Na2AuPO4 (space group I-42m) was studied in GGA-PBEsol, where its volume per atom equals 14 Å^3/atom.
ordered Mg₀.₅Zn₀.₅KH₃ (space group #225) was studied in DFT-LDA, where its volume per atom equals 11 Å^3/atom.
HfSeTe (space group #156) (+3% isotropic strain within the (0001) plane) was studied in SCAN+rVV10, where its volume per atom equals 29 Å^3/atom.
Within r2SCAN+D4, CaO (space group #194) (-0.75% isotropic strain within the (0001) plane) is found to have a volume per atom of 13 Å^3/atom. In the lab, unstrained CaO (Fm-3m) shows a volume of 13.94 Å³/atom (298 K, diffraction).
LaNbO4 (space group Cmc21) was studied in SevenNet-l3i5 (machine-learned potential), where its volume per atom equals 14 Å^3/atom. Experimentally, LaNbO4 (C2/c) has a volume of 13.85 Å³/atom (diffraction).
Ag₅Ca (space group #191) was studied in PET-OMAD-S (machine-learned potential), where its volume per atom equals 20 Å^3/atom.
ordered Cd₀.₈Hg₀.₂Se₀.₂Te₀.₈ (space group #160) was studied in Stillinger-Weber (force field), where its volume per atom equals 33 Å^3/atom.
NaCdPTe4 (space group I-4) was studied in vdW-DF3-opt2, where its volume per atom equals 37 Å^3/atom.
CuGe₂PdSc (space group #119) (-3.6% isotropic strain within the (001) plane) was studied in r2SCAN+D3(BJ)-ATM, where its volume per atom equals 16 Å^3/atom.
Al₆CoCu₅ (space group #12) was studied in r²SCAN, where its volume per atom equals 13 Å^3/atom.
TiSi (space group Cmcm) was studied in DFT-LDA, where its volume per atom equals 14 Å^3/atom.
Within SOGGA, Ni4AgSb (space group C2/m) is found to have a volume per atom of 13 Å^3/atom.
Within WC, CuRh3Al4 (space group Pmmm) is found to have a volume per atom of 13 Å^3/atom.
AgC₂Cs (space group #123) was studied in GGA-PBEsol, where its volume per atom equals 29 Å^3/atom.
Within MACE-MPA-0 (machine-learned potential), Cl₂HgO₂Pb₂ (space group #12) is found to have a volume per atom of 23 Å^3/atom.
Within r2SCAN+rVV10, C₂Hf₃MoSi₂ (space group #156) is found to have a volume per atom of 15 Å^3/atom.
ordered Hf₀.₅Zr₁.₅Cu (space group #99) was studied in HSE, where its volume per atom equals 19 Å^3/atom.
Mg2InN (space group R-3m) was studied in HSE12+SOC, where its volume per atom equals 17 Å^3/atom.
Mg₃Pb₄Se₂Te₅ (space group #160) was studied in r²SCAN, where its volume per atom equals 38 Å^3/atom.
Within HSE, CFe₂Si₂Y₂ (space group #12) (external pressure of 6 GPa) is found to have a volume per atom of 14 Å^3/atom.
ScAlN2 (space group Cmmm) was studied in DFT-LDA, where its volume per atom equals 12 Å^3/atom.
Within r2SCAN+rVV10, I₂O₂Pb₂Zn (space group #12) is found to have a volume per atom of 24 Å^3/atom.
Within GGA-PBEsol, Ge₂PbSi₈Sn (space group #1) (+1.2% isotropic strain within the (010) plane) is found to have a volume per atom of 23 Å^3/atom.
ordered LuCuSTe₀.₅Se₀.₅ (space group #8) was studied in GGA-PBEsol, where its volume per atom equals 21 Å^3/atom.
Within PET-OMat-S (machine-learned potential), ordered Cs₀.₅K₀.₅CaSb (space group #99) is found to have a volume per atom of 42 Å^3/atom.
CdZnSi2SbP3 (space group P1) (at 8 GPa) was studied in GGA-PBEsol, where its volume per atom equals 20 Å^3/atom.
V6GeSi (space group Pm-3) was studied in r²SCAN, where its volume per atom equals 13 Å^3/atom.
ordered Ta₀.₅Nb₀.₅Au₄ (space group #65) was studied in GGA-PBEsol, where its volume per atom equals 17 Å^3/atom.
Within BEEF-vdW, HfPtSe₆Sn (space group #149) is found to have a volume per atom of 28 Å^3/atom.
Within MS2, Al₂RuTi (space group #216) (external pressure of 8 GPa) is found to have a volume per atom of 14 Å^3/atom.
Within PET-OMat-S (machine-learned potential), ordered Hg₀.₄Mg₀.₆S (space group #160) is found to have a volume per atom of 25 Å^3/atom.
Within GGA-PBEsol, Ga₃P₂Sb (space group #119) is found to have a volume per atom of 23 Å^3/atom.